DFT results

Formula	Symmetry	Case	Functional	Volume per atom [Å³ per atom]	observed
Ti6N	P-31m	-	SCAN	15.3	-
Au₃Pd₂	I4/mmm	-	EAM (force field)	16.1	-
CdGaPt₂	P4/mmm	-	WC	15.7	-
La₃SSb₂	P3̄m1	-	PBEsol	30.4	-
BC8 silicon	-	+0.5% biaxial strain in the (110) plane	PBEsol	18.2	unstrained Si (Ia-3): volume 18.26 Å³/atom (diffraction)
Al₂SSe₃Sn₂	Fmm2	-1.5% uniaxial strain along [010]	PBEsol	24.7	-
MgPt₅	Cmmm	-	PBEsol	15.0	-
SSe₃Zn₄	I4̄2m	+1% uniaxial strain along [001]	PET-MAD-S 1.6+D3(BJ) (machine-learned potential)	21.6	-